First-principles data

Q: What does HSE06+BSE give for bismuth niobate (BiNbO4) in C2/c, #15?
A: The n_BSE(589 nm) is 2.629.

Task: estimate the HSE06+BSE result for A-type Y2O3 in P-3m1 (-3.6% uniaxial strain along [1-100], other dimensions held).
Answer: n_BSE(589 nm) 2.165
As measured, unstrained Y2O3 (Ia-3) has a refractive index of 1.92 (at 589 nm).

Q: What does HSE06+BSE give for Mg2In3GaO8 in R-3m?
A: The n_BSE(589 nm) is 2.002.

Q: What does G0W0+BSE give for Al2Zn3Se6 in R3, #146?
A: The n_BSE(589 nm) is 2.612.

Task: estimate the HSE06+BSE result for ZnWO4 in P2/c (at 20 GPa).
Answer: n_BSE(589 nm) 2.399
Experiment gives ZnWO4 (P2/c) at ambient pressure a refractive index of 2.2.

Q: What does HSE06+BSE give for InAlMgGeO6 in R3, #146?
A: The n_BSE(589 nm) is 1.936.

Task: estimate the G0W0+BSE result for ZnAl2O4 in P-42m (on the lattice of CdAl2O4).
Answer: n_BSE(589 nm) 1.778
Experimentally, unstrained ZnAl2O4 (gahnite (spinel)) has a refractive index of 1.805 (single crystal, at 589 nm, natural mineral).

Q: What does HSE06+BSE give for cubic TaPb2ScO6 (12 GPa)?
A: The n_BSE(589 nm) is 2.656.
Experimentally, TaPb2ScO6 (perovskite) at ambient pressure has a refractive index of 2.489 (single crystal, at 590 nm, prism critical angle).

Q: What does HSE06+BSE give for cubic perovskite strontium metasilicate (biaxial ε_∥ = -1.5%, (001) plane)?
A: The n_BSE(589 nm) is 1.973.
As measured, unstrained SrSiO3 (monoclinic) has a refractive index of 1.637 (at 589 nm, larger of two listed indices).

Q: What does HSE06+BSE give for strontium zinc oxide (SrZnO2) in Cmcm, #63?
A: The n_BSE(589 nm) is 2.062.

Task: estimate the G0W0+BSE result for TiHfYKO6 in F-43m, #216.
Answer: n_BSE(589 nm) 2.244

Task: estimate the HSE06+BSE result for ferroelectric orthorhombic zirconia.
Answer: n_BSE(589 nm) 2.341
In the lab, ZrO2 (cubic, Fm-3m) shows a refractive index of 2.2536 (at 361.051 nm, 298 K, yttria-stabilised cubic zirconia).

Q: What does G0W0+BSE give for KAlSe2 in I-42d (at 6 GPa)?
A: The n_BSE(589 nm) is 2.360.

Q: What does G0W0+BSE give for germanium diselenide (GeSe2) in P4_12_12, #92?
A: The n_BSE(589 nm) is 2.920.
In the lab, GeSe2 (phase not stated) shows a refractive index of 2.83 (at 589 nm, middle principal value).

Q: What does HSE06+BSE give for corundum-type gallium oxide (biaxial ε_∥ = +2.4%, (10-10) plane)?
A: The n_BSE(589 nm) is 2.035.
Experiment gives Ga2O3 (R-3c) a refractive index of 2.01 (film, 269 nm, at 633 nm, spectroscopic ellipsometry).

Task: estimate the HSE06+BSE result for ordered Ga0.2Al0.8N in I4/m, #87 (-1.5% uniaxial deformation along [100]).
Answer: n_BSE(589 nm) 2.407